Computed values

trigonal CdMgO3Zn (P3m1); PBE; a: 3.363 angstrom; lattice parameter c: 8.418 angstrom
trigonal MoSeTe (P-3m1), isolated sheet, 4 ML; PBE+D3(BJ); calculated lowest direct band-gap energy E_dir: 1.303 eV
orthorhombic AlAsTi (Fdd2); PW91; electronic density of states near the Fermi level (within about 0.2 eV): 0.358 states/eV per atom
FeSi-type CrSi, (0 0 1) surface plane, 4.6-Å-thick slab; PBE (remark: doubtful); specific surface energy: 1.84 J/m^2
InGa2Al2As5 (R3m); PET-OMAD-S (machine-learned potential) (remark: without LO-TO splitting); highest Γ-point phonon frequency: 359 1/cm
NaI (Fm-3m); HSE06; calculated widest DOS gap near the Fermi level E_F: 4.782 eV; calculated HOMO-LUMO energy gap ΔE_HL: 4.782 eV [experiment: band gap 5.8 eV]
monoclinic CaCd4Sb4Sr (C2/m), (0 1 0) surface plane, 7.0-Å-thick slab; AM05 (remark: doubtful: it includes the strain energy of another functional's geometry); specific surface energy: 0.55 J/m^2
bcc Mo, Ni_Mo, 1-in-32 replacement; PBEsol; electronic density of states near the Fermi level (within about 0.4 eV): 0.728 states/eV per atom
L10 NiPt, (1 0 1) surface plane, 4.3-Å-thick slab; PBE; electronic density of states near the Fermi level (within about 0.2 eV): 1.794 states/eV per atom; near-E_F spin polarization: -60.34 %; highest spin moment of any atom: 0.832 μ_B
MgSiSb2 (Pna21), (010) surface, 9.0 Å film; PBE; valence band maximum below the vacuum level: 4.91 eV
hexagonal AuPt (P-6m2), (11-20) surface plane, 7.0-Å-thick slab; EAM (force field); specific surface energy: 1.59 J/m^2
tetragonal As2CdMg2 (P-4m2), Ag_Mg, 8.33% Ag-doped; PBE; a: 3.931 angstrom; lattice parameter c: 7.153 angstrom; ⟨d⟩ from the doped site to its 11 NNs: 3.116 angstrom; ΔV/V (per-atom volumes): -0.056 %
sapphire (Al2O3); PBE; formation enthalpy: -3.02 eV per atom [experiment: formation enthalpy -1670 kJ/mol (corundum, 293 K)]
rhombohedral AlGaSb2 (R3m); PBE (remark: doubtful: it includes the strain energy of another functional's geometry); formation enthalpy: -0.15 eV per atom
orthorhombic CoFe (Amm2), (0 1 0) surface plane, 6.0-Å-thick slab; PBE; calculated band gap E_g: 0.00 eV [experiment: bulk CoFe (phase not stated): band gap 0 eV (metallic, no gap)]
trigonal Cs2O6Rb2SeW (P3); LDA; average volume per atom: 22.5 Å^3/atom
eta-Hf3N2 (R-3m), neutral Hf vacancy (6-fold site), 35-atom cell, N-rich; PET-OMat-S (machine-learned potential); defect formation enthalpy ΔH_f: 0.81 eV
rhombohedral As3Ga2In3P2 (R3m), (11-20) surface plane, 4.1-Å-thick slab; HSE06; calculated lowest direct band-gap energy E_dir: 2.559 eV
trigonal Al3In3P2Sb4 (P3m1); LDA (remark: doubtful: it includes the strain energy of another functional's geometry); formation enthalpy: -0.12 eV per atom
HfZr2TiO8 (I-42m), neutral H interstitial, 24-atom cell; PBE; greatest distance moved by any host atom: 0.348 angstrom
rhombohedral AlInMgO4 (R3m), Zn_Al, 1-in-4 replacement; PBEsol; net spin magnetic moment per cell: 1 μ_B; highest spin moment of any atom: 0.191 μ_B
trigonal MoS3SeTi (P3m1); PBE+D3(BJ); a: 3.255 angstrom; lattice parameter c: 11.94 angstrom
trigonal Te (P3_121), (10-11) surface plane, 19.2-Å-thick slab; PBE; work function φ: 4.57 eV [experiment: Te (P3121): work function 4.7 eV (contact potential)]
orthorhombic CoSi4Ti (Amm2), (0 1 0) surface plane, 6.9-Å-thick slab; LDA; electronic density of states near the Fermi level (within about 0.2 eV): 0.425 states/eV per atom
monoclinic In3SSeTe (Cm), isolated sheet, 2 ML; PBE+D3(BJ); average nearest-neighbor distance: 2.644 angstrom; vertical distance between the top and bottom atoms: 14.44 angstrom; mean interlayer spacing ⟨d⟩: 8.532 angstrom
theta-Al2Cu (I4/mcm); EAM (force field); average volume per atom: 14.7 Å^3/atom [experiment: volume 14.96 Å³/atom (diffraction)]
tetragonal Al2GaN4Y (P-42m), neutral Ga_Al, 32-atom supercell; PBE0@PBE; calculated widest DOS gap near the Fermi level E_F: 3.623 eV; calculated HOMO-LUMO energy gap ΔE_HL: 3.623 eV
orthorhombic CeTe3 (Cmcm); rev-vdW-DF2; a: 4.398 angstrom; unit-cell parameter b: 25.45 angstrom; lattice parameter c: 4.407 angstrom; theoretical density: 7.042 g/cm^3; average nearest-neighbor distance: 3.179 angstrom; mean interlayer spacing ⟨d⟩: 12.72 angstrom [experiment: b = 26.02 Å (single crystal, X-ray diffraction, on the paper's own axes)]
monoclinic As4In5P (Cm), neutral v_In (site 4 of 5), 30-site supercell, all Δμ = 0 relative to the elemental phases; r2SCAN (remark: doubtful); defect formation enthalpy ΔH_f: 3.94 eV
tetragonal Ga3PtY (I-4m2), neutral Y_Pt, 25-site supercell, all Δμ = 0 relative to the elemental phases; PBEsol; defect formation enthalpy ΔH_f: 2.44 eV
tetragonal Bi2O2Se (I4/mmm), (1 0 1) surface plane, 11.2-Å-thick slab; PBE; specific surface energy: 0.35 J/m^2
rhombohedral CHf2N3Zr2 (R3m), Se_N (next to 3 Hf and 3 Zr), 1-in-12 replacement; SCAN (remark: doubtful: it includes the strain energy of another functional's geometry); substitution energy: 4.68 eV